Calculated properties

Mg2SnZn9O12 [P31m, trigonal] was studied in LDA (remark: doubtful: it includes the strain energy of another functional's geometry), where its ΔH_mix relative to MgZn3O4 (P3m1) and SnZn3O4 (P3m1) equals 13.13 meV atom⁻¹. Within optB86b-vdW, a (10-10) slab of PdCo2Si6 [P-3m1, trigonal] (t_film = 13.1 Å) (remark: doubtful: it includes the strain energy of another functional's geometry) is found to have a surface energy per unit area of 1.8 J/m2. A two-dimensional (2D) nanosheet of ScSbSe2Te [R3m, rhombohedral] (1 monolayer) was studied in PBE+D3(BJ), where its directionally averaged hole effective mass (harmonic mean) equals 0.213 m_0. Within r2SCAN, a sheet of Bi2ScSbSe2Te4 is found to have a calculated widest DOS gap near the Fermi level E_F of 1.074 eV and a calculated electronic gap between occupied and empty levels of 1.074 eV. A (010) slab of beta-NaFeO2-type LiGaS2 (t_film = 11.8 Å) was studied in PBE0@PBE, where its calculated min. direct gap equals 4.795 eV. In the lab, LiGaS2 (Pna21) shows an optical gap of 4.02 eV (at 80 K, from a Tauc plot of absorption, on a single crystal). Within r2SCAN, the (110) surface of B2 CoAl [Pm-3m] (12.1 Å film) (remark: doubtful: it includes the strain energy of another functional's geometry) is found to have a surface energy per unit area of 2.5 J/m2. A neutral vacant Sn site in HfSnS4 [P3m1, trigonal] (24-atom supercell) was studied in r2SCAN, where its calculated widest DOS gap near the Fermi level E_F equals 1.024 eV and its calculated electronic gap between occupied and empty levels equals 1.024 eV. Ti5VC6 [C2/m, monoclinic] was studied in PBEsol, where its θ_D from the mean sound velocity equals 961.1 K. Within PBE, a neutral vacant Ti site (site 1 of 3) in Ti5Nb2N7 [C2/m, monoclinic] (42-atom supercell) is found to have a mean outward relaxation of the nearest neighbours around the defect of 0.055 Å and a maximum host-atom displacement of 0.122 Å. Within PBE, TiTaAl4 [Amm2] is found to have a D(E) averaged from about 0.4 eV below to about 0.4 eV above E_F of 0.430 states/eV per atom. A sheet of W2SSe3 [C2/m] (1 layer) was studied in PET-MAD-S 1.6+D3(BJ) (machine-learned potential), where its cleavage energy E_cl equals 0.4 J/m2. A neutral As-on-In antisite (site 3 of 3) in In3AlAs4 [R3m] (32-atom cell) was studied in PBEsol, where its mean outward relaxation of the nearest neighbours around the defect equals -0.014 Å and its maximum host-atom displacement equals 0.020 Å. A two-dimensional (2D) nanosheet of BiSbS3 [C2/m, monoclinic] (2 layers thick) was studied in PBE+D3(BJ), where its calculated min. direct gap equals 0.815 eV. Within MACE-MPA-0 (machine-learned potential), Au at the Zn position in Ba2ZnSb2 [C2/c, monoclinic] (1 of 6 replaced) is found to have an energy of substitution of 0.1 eV. Within r2SCAN, a (001) slab of low cristobalite (SiO2) (t_film = 7.0 Å) is found to have an electron affinity of 4.4 eV. In the lab, SiO2 (phase not stated) shows an electron affinity of 0.9 eV. A neutral Te vacancy (6-fold site) in a sheet of Sb4S3Te3 (20-atom cell) was studied in HSE06@PBE, where its calculated widest DOS gap near the Fermi level E_F equals 1.508 eV and its calculated electronic gap between occupied and empty levels equals 1.508 eV.